[PBEsol with its own U and V] NiO in Fm-3m, on the r2SCAN+U structure: spin moment of Ni = 1.67 μB; vs observed: ordered moment = 2 μB (rock salt, for Ni)
[AM05] perovskite SmCrO₃: lattice constant a = 5.505 Å, lattice constant b = 7.579 Å, lattice constant c = 5.290 Å; vs observed: a = 5.501, b = 7.645, c = 5.368 Å (polycrystal, 295 K, powder X-ray diffraction, on the paper's own axes)
[r2SCAN+D3] TmPO₄ in I4₁/amd, No. 141: highest phonon at Γ with LO-TO splitting = 1201 cm⁻¹
[LDA] KI in Fm3̄m, No. 225: isotropic shear modulus = 7.37 GPa, isotropic Young's modulus = 19.2 GPa, isotropic Poisson's ratio = 0.301, elastic constant C11 = 40.4 GPa, elastic constant C12 = 3.8 GPa, elastic constant C13 = 3.8 GPa; vs observed: shear modulus = 6 GPa, Young's modulus = 15 GPa (polycrystal, 298 K), Poisson's ratio = 0.3, C11 = 27.1 GPa (ultrasonic pulse technique), C12 = 4.5 GPa (295 K)
[r2SCANh] KNb₃O₈ in Cmcm, No. 63: formation energy = -2.86 eV per atom
[revPBE+D3] monoclinic CePO₄: volume = 12.6 Å³ per atom; vs observed: volume = 12.37 Å³/atom (diffraction)
[G0W0@PBE] B6P in R-3m, on the r2SCAN structure: computed band gap = 3.27 eV; vs observed: band gap = 3.3 eV (boron carbide type, 300 K, indirect, E perpendicular to c, optical absorption)
[HISS] Ag₂MoO₄ in Fd3̄m, No. 227, r2SCAN-optimized structure: computed band gap = 4.41 eV; vs observed: optical gap = 3.38 eV (the highest of five samples, the lowest being 3.30 eV, at an unstated temperature, by diffuse reflectance, on a powder)
[PBE+D3] C14 Laves phase NbFe₂: spin moment of Nb = 0.11 μB, spin moment of Fe = 1.19 μB
[revTPSS] CsDyZnTe₃ in Cmcm, No. 63 (remark: 4f levels left out): computed band gap = 1.41 eV; vs observed: band gap = 2.12 eV (approximate value)
[RPBE] alpha-MnAs: formation energy = -0.22 eV per atom; vs observed: formation enthalpy = -57 kJ/mol (hexagonal, 298 K)
[PBE] skutterudite CoP₃: lattice constant a = 7.725 Å; vs observed: a = 7.707 Å (skutterudite, 298 K)
[r2SCAN+D4] pyrochlore La₂Hf₂O₇ (remark: the highest polar mode's): TO phonon at Γ = 500 cm⁻¹
[optB86b-vdW] CsMnBr₃ in P6₃/mmc, No. 194 (remark: in its own antiferromagnetic order): magnetic moment = 0.00 μB per atom
[optB86b-vdW] CdSc2S4 in Fd-3m: volume = 22.1 Å³ per atom
[rev-vdW-DF2] W5B21 in P63/m (remark: in the model cell's axes, which needn't be the real crystal's): elastic constant C11 = 610 GPa, elastic constant C12 = 112 GPa, elastic constant C13 = 149 GPa, elastic constant C33 = 530 GPa, elastic constant C44 = 258 GPa, elastic constant C66 = 249 GPa